Formula  Space group  System  Theory  Remark  Result  observed
Zr4FeCo  I422  -  WC  -  density of states within about 0.4 eV of the Fermi level 1.080 states/eV per atom  -
MnCo4Al2In  Pmmm  -  DFT-r2SCAN  doubtful  lowest optical phonon at the zone centre (negative if imaginary) 97.03 cm⁻¹  -
beta-cristobalite SiO2  I-42d  sheared by +4.5% between the [110] and [001] axes  DFT-HSE06  -  calculated band gap 7.49 eV  unstrained SiO2 (amorphous): band gap = 8.9 eV (approximate)
Mg2TaN3  C2/c  -  DFT-PBEsol  -  mean electronic relative permittivity 6.206; long-wavelength refractive index (mean over directions) 2.491  -
Sr2NF  R-3m  -  DD-r2SCANH  -  calculated smallest direct gap 3.315 eV  -
ordered PbS0.25Se0.5Te0.25  P2/m  (001) plane strained biaxially by -0.8%  PET-OMat-S (machine-learned potential)  -  lowest optical phonon at the zone centre (negative if imaginary) -47.87 cm⁻¹  -
Sr3PbTe4  Pmmm  -  r2SCAN0  -  calculated smallest direct gap 3.204 eV  -
FeAuF6  R-3  -  LDA+U  -  largest spin moment on one atom 4.138 μB  -
MgPb2SnSe4  C2/m  2 GPa  DFT-r2SCAN  -  lowest optical phonon at the zone centre (negative if imaginary) 49.34 cm⁻¹  -
ordered Zr0.75Ti0.25Se0.5Te1.5  P2/m  (001) plane strained biaxially by -1%  mBEEF  -  density of states within about 0.4 eV of the Fermi level 0.293 states/eV per atom  -
NiGaSn  F-43m  -  rev-vdW-DF2  -  volume 17.7 Å³/atom  -
tetragonal PbTiO3  -  sheared by +1.5% between the [001] and [100] axes  DFT-r2SCAN  -  lowest optical phonon at the zone centre (negative if imaginary) 99.09 cm⁻¹; mean electronic relative permittivity 5.935; long-wavelength refractive index (mean over directions) 2.436  unstrained PbTiO3 (P4mm): electronic permittivity = 7 (300 K), refractive index = 2.668 (ceramic, at 633 nm, 300 K, ellipsometry)
LiPdP  F-43m  -  HSE12s  -  bulk modulus 100 GPa  -
K2Na2SnO4  C2/m  -  DFT (LDA)  -  formation energy -1.78 eV/atom  -
Cs6OSe2  P-3m1  in the unit cell of Cs6OPo2  DFT-r2SCAN  -  calculated band gap 1.90 eV  -
ScPt2Zn  I4/mmm  -  r2SCAN+SOC  -  density of states within about 0.2 eV of the Fermi level 0.294 states/eV per atom; mean Fermi velocity 7.155 10⁵ m/s  -
Ta2NbV3Mn6  Cmmm  +2% biaxial strain in the (010) plane  DFT-HSE06  -  volume 13.2 Å³/atom  -
HfSi3C4  R3m  -  MACE-MPA-0 (machine-learned potential)  -  volume 12.0 Å³/atom  -
CsAgPo  P4/nmm  -  DFT (LDA)  -  formation energy -0.49 eV/atom  -
TiSi2C3  P3m1  (10-10) plane strained biaxially by -0.5%  RS-DDH  -  calculated smallest direct gap 1.827 eV  -
Ti2AlSb3  P-4m2  -  DFT-HSE06  doubtful: it includes the strain energy of another functional's geometry  formation energy -0.44 eV/atom  -
Li3LaAs2  P-3m1  -  LC-ωPBE  -  volume 18.8 Å³/atom  -
ZnIn2HfO6  R3  -  DFT-r2SCAN  -  mean electron effective mass 0.30 m_e  -
HfV2C3  P-3m1  -  DFT-HSE06  doubtful: it includes the strain energy of another functional's geometry  formation energy -0.64 eV/atom  -